DFT results

Calculations on TiO2-II (Pbcn) (-0.5% uniaxial strain along [001]) with Buckingham (force field) yield a strain energy per atom of 0.210 meV per atom and a tension-positive uniaxial stress of -1.364 GPa.

Calculations on NaInGeS4 (P63) (at 4 GPa) with LDA yield a conduction-band effective mass of 0.16 m₀.

Calculations on InGa3Se4 (P3m1) with LDA yield an atomic volume of 24.6 A^3/atom.

Calculations on cubic KTlCr2F6 (Fm-3m) with r²SCAN yield a maximum site-projected spin moment of 3.571 μB.

With PET-OMAD-S (machine-learned potential), we obtain for rhombohedral SrCaNCl (R3m) (remark: without LO-TO splitting) a maximum zone-center phonon frequency (no LO-TO splitting) of 412 cm^-1.

As measured, unstrained BC2N (phase not stated) has a band gap of 2.0 eV. Calculations on orthorhombic BC2N (P222_1) (ε_[001] = -1%, uniaxial) with GW (G0W0 from PBE) yield a calculated bandgap of 3.44 eV.

With HSE06@PBE, we obtain for rhombohedral ordered Sn0.5Ge0.5O2 (R-3m) a calculated bandgap of 3.96 eV.

With PET-OMAD-S (machine-learned potential), we obtain for orthorhombic ordered Ge0.125Si0.875 (Amm2) (P = 1.5 GPa) (remark: without LO-TO splitting) a maximum zone-center phonon frequency (no LO-TO splitting) of 506 cm^-1.

With PBE, we obtain for hexagonal GaSn (P6_3/mmc) an electronic DOS in a window of about ±0.2 eV centered on the Fermi energy of 0.440 states/eV per atom and a mean Fermi velocity ⟨v_F⟩ of 10.76 10⁵ m/s.

With PBE, we obtain for monoclinic SnPbGe2Si16 (Pm) (biaxial ε_∥ = +4.5%, (001) plane) a strain energy per atom of 43.22 meV per atom and a mean in-plane stress σ_∥ (positive = tensile) of 6.429 GPa.

Calculations on trigonal Al5InSb6 (P31m) (biaxial ε_∥ = -2%, (0001) plane) with LDA yield a frequency of the lowest Γ-point optical mode (negative values denote imaginary frequencies) of 39.66 cm^-1.

With PET-OMAD-S (machine-learned potential), we obtain for cubic Ge3N4 (I-43d) (biaxial ε_∥ = +0.75%, (111) plane) an atomic volume of 11.4 A^3/atom.

Calculations on rhombohedral Al2NP (R3m) (Pm ordering, 50% unlike pairs) with r²SCAN yield an atomic volume of 15.0 A^3/atom.

With PBE, we obtain for orthorhombic Fe3CoPdCu (Amm2) a net magnetization of 1.67 μ_B/atom.

Calculations on Pb6HgZnS8 (P2/m) with PBE yield a conduction-band effective mass of 0.24 m₀.

Calculations on rhombohedral MoF3 (R-3c) with r²SCAN yield a net magnetization of 0.00 μ_B/atom.

With HSE06+D3(BJ), we obtain for trigonal ordered Hg0.5Zn0.5S0.75Se0.25 (P3m1) (lattice fixed to that of Cd2Zn2S3Se) a calculated minimum direct energy gap of 0.841 eV.

As measured, Ca2AuN (Cmcm) at ambient pressure has a volume of 19.89 Å³/atom (diffraction). With r²SCAN, we obtain for cubic Ca2AuN (Fm-3m) (P = 7.5 GPa) an atomic volume of 17.3 A^3/atom.

Calculations on trigonal In3AlN3As (P3m1) with PBE yield an electronic DOS in a window of about ±0.2 eV centered on the Fermi energy of 0.153 states/eV per atom.

With PBEsol, we obtain for ZnTe (P63mc) (-1% biaxial strain in the (0001) plane) an out-of-plane strain normal to (0001) of 0.562 %.

Calculations on trigonal ordered Cd0.25Mg0.75O (P3m1) with AM05 yield a formation energy from the elements of -2.26 eV per atom.

Calculations on cubic Sr2TiSnO6 (Fm-3m) (P = 3 GPa) with rigid-ion Morse (force field) yield an atomic volume of 12.5 A^3/atom.

When unstrained MnTe (P63/mmc) is measured, the volume is 25.20 Å³/atom (diffraction). With PBE, we obtain for alpha-MnTe (biaxial ε_∥ = +0.8%, (0001) plane) an atomic volume of 23.7 A^3/atom.

Calculations on CoCuSn8 (C222) (on the lattice of CoAuSn8) with PBEsol yield an average nearest-neighbour interatomic distance of 2.696 angstrom and an average Cu-site bond length (8 nearest neighbors) of 2.807 angstrom.